orthorhombic intermetallic Ta2NbPd6Al3 (No. 65) / r2SCAN / electronic density of states near the Fermi level (within about 0.4 eV) 0.573 states/eV per atom / maximum zone-centre vibrational frequency of the computational cell 330.5 cm-1 / ΔE_mix vs. P4/mmm NbPd2Al and P4/mmm TaPd2Al -0.889 meV/atom
Pd2InF8 (C2/m), -1% uniaxial strain along [010] / optB88-vdW / electronic density of states near the Fermi level (within about 0.4 eV) 0.241 states/eV per atom
monoclinic Ga3N2Sb (No. 8) / LDA / electronic density of states near the Fermi level (within about 0.4 eV) 0.186 states/eV per atom
trigonal Nb4S3Se5 (No. 156), [1-100] axis strained uniaxially by +2.4% / r2SCAN+rVV10 / electronic density of states near the Fermi level (within about 0.4 eV) 0.706 states/eV per atom
Mn3Sn (P4mm) / WC / electronic density of states near the Fermi level (within about 0.4 eV) 0.911 states/eV per atom / highest spin moment of any atom 2.646 μ_B [experimental value: Mn3Sn (phase not stated): ordered moment 3 μB (for Mn, approximate, non-collinear 120 degree order)]
tetragonal intermetallic CrRh2Sn (No. 139), [110] axis strained uniaxially by -2% / HSE03 / electronic density of states near the Fermi level (within about 0.4 eV) 0.341 states/eV per atom / highest spin moment of any atom 3.476 μ_B / energy difference ΔE with respect to the unstrained lattice 4.962 meV/atom / uniaxial stress σ (positive in tension) -5.442 GPa
orthorhombic tantalum niobium arsenide TaNb2As5 (No. 36) / PBEsol / electronic density of states near the Fermi level (within about 0.4 eV) 0.505 states/eV per atom
InGaAlBSb4 (Pm) / r2SCAN / electronic density of states near the Fermi level (within about 0.4 eV) 0.062 states/eV per atom / maximum zone-centre vibrational frequency of the computational cell 486.0 cm-1 / ΔE_mix vs. Amm2 InGaAl2Sb4 and Amm2 InGaB2Sb4 36.25 meV/atom
Ba3Hf3Sb5P (Cm) / LDA / electronic density of states near the Fermi level (within about 0.4 eV) 0.271 states/eV per atom
Nb3WMo6 (Amm2) / optB86b-vdW / electronic density of states near the Fermi level (within about 0.4 eV) 0.499 states/eV per atom
trigonal Mo2S5Te3Ti2 (No. 156), [1-100] axis strained uniaxially by +2.25% / HSE06+D3(BJ) / electronic density of states near the Fermi level (within about 0.4 eV) 0.224 states/eV per atom / energy difference ΔE with respect to the unstrained lattice 3.797 meV/atom / uniaxial stress σ (positive in tension) 3.028 GPa
monoclinic intermetallic Ta5V (No. 10) / HSE06 / electronic density of states near the Fermi level (within about 0.4 eV) 1.061 states/eV per atom
YAg3P (P4mm) / r2SCAN / electronic density of states near the Fermi level (within about 0.4 eV) 0.339 states/eV per atom / maximum zone-centre vibrational frequency of the computational cell 277.2 cm-1
orthorhombic titanium lead germanide Ti8PbGe3 (No. 44), under an applied pressure of 2.5 GPa / r2SCAN+SOC / electronic density of states near the Fermi level (within about 0.4 eV) 0.714 states/eV per atom
monoclinic AsGe3P3Sb2Zn3 (No. 8) / PBEsol / electronic density of states near the Fermi level (within about 0.4 eV) 0.081 states/eV per atom / maximum zone-centre vibrational frequency of the computational cell 360.6 cm-1 / ΔE_mix vs. R3m ZnGePAs and R3m ZnGePSb -0.231 meV/atom
hexagonal intermetallic Ta2PtAl3 (No. 194) / HSEsol+SOC / electronic density of states near the Fermi level (within about 0.4 eV) 0.298 states/eV per atom
CoAl2 (Fm-3m) / revTPSS / electronic density of states near the Fermi level (within about 0.4 eV) 0.596 states/eV per atom
tetragonal C2Cr4GeLa2Si3 (No. 107) / MN15-L / electronic density of states near the Fermi level (within about 0.4 eV) 0.491 states/eV per atom / near-EF spin polarization 54.65 % / highest spin moment of any atom 2.582 μ_B
rhombohedral intermetallic Ni6In5Sn (No. 155) / rMS-RPBEl / electronic density of states near the Fermi level (within about 0.4 eV) 0.525 states/eV per atom
orthorhombic BiFe2O8Sb (No. 71), [100] axis strained uniaxially by +1.6% / LDA / electronic density of states near the Fermi level (within about 0.4 eV) 0.427 states/eV per atom / highest spin moment of any atom 3.654 μ_B
Ca2Co4B4ON (Cmmm), -2.4% uniaxial strain along [100] / PBEsol / electronic density of states near the Fermi level (within about 0.4 eV) 0.502 states/eV per atom / energy difference ΔE with respect to the unstrained lattice 6.249 meV/atom / uniaxial stress σ (positive in tension) -8.569 GPa
rhombohedral Al4Bi3In3P4 (No. 160) / r2SCAN / electronic density of states near the Fermi level (within about 0.4 eV) 0.226 states/eV per atom
CdSiAsN (I212121) / HSE06 / electronic density of states near the Fermi level (within about 0.4 eV) 0.028 states/eV per atom
cubic yttrium bismuth oxide Y3BiO (No. 221) / HSE06 / electronic density of states near the Fermi level (within about 0.4 eV) 0.844 states/eV per atom / maximum zone-centre vibrational frequency of the computational cell 329.5 cm-1
La2AlZn (Cmmm) / HSE06 / electronic density of states near the Fermi level (within about 0.4 eV) 0.638 states/eV per atom / maximum zone-centre vibrational frequency of the computational cell 232.1 cm-1
tetragonal barium zinc silver germanide Ba4Zn3AgGe4 (No. 121) / r2SCAN / electronic density of states near the Fermi level (within about 0.4 eV) 0.337 states/eV per atom
tetragonal MnSb2 (manganese diantimonide) (No. 140) / HSE06 / electronic density of states near the Fermi level (within about 0.4 eV) 0.384 states/eV per atom / near-EF spin polarization 2.27 % / maximum zone-centre vibrational frequency of the computational cell 191.9 cm-1 / highest spin moment of any atom 4.334 μ_B [experimental value: MnSb2 (Pnnm): ordered moment 2.7 μB (for Mn, 4 K, powder neutron diffraction)]
rhombohedral bismuth tin antimonide Bi2Sn3Sb6 (No. 160) / r2SCAN+SOC / electronic density of states near the Fermi level (within about 0.4 eV) 0.355 states/eV per atom
Cd3PbS4 (Pm-3m) / LDA / electronic density of states near the Fermi level (within about 0.4 eV) 0.135 states/eV per atom / polycrystalline shear modulus in the Voigt-Reuss-Hill approximation 36.71 GPa / VRH-averaged elastic modulus E 95.39 GPa / maximum zone-centre vibrational frequency of the computational cell 233.4 cm-1 / VRH Poisson's ratio 0.299 / longitudinal sound velocity vl (polycrystalline) 4.360 km/s
rhombohedral cadmium germanide CdGe2 (No. 166) / r2SCAN / electronic density of states near the Fermi level (within about 0.4 eV) 0.291 states/eV per atom / maximum zone-centre vibrational frequency of the computational cell 228.5 cm-1
tetragonal intermetallic Mn3WV8 (No. 115) / AM05 / electronic density of states near the Fermi level (within about 0.4 eV) 1.031 states/eV per atom / near-EF spin polarization 20.41 % / highest spin moment of any atom 2.429 μ_B
Ni4Sn5Ge3 (P-43m) / HSE06 (remark: doubtful) / electronic density of states near the Fermi level (within about 0.4 eV) 0.276 states/eV per atom